crystal  space group  case  method  cell volume per atom [Å3/atom]  measured
calcium gallium oxide CaGa₄O₇  No. 15  -1% (001) biaxial strain  DFT-PBE  13.9  unstrained CaGa4O7 (C2/c): volume = 13.36 Å³/atom (diffraction)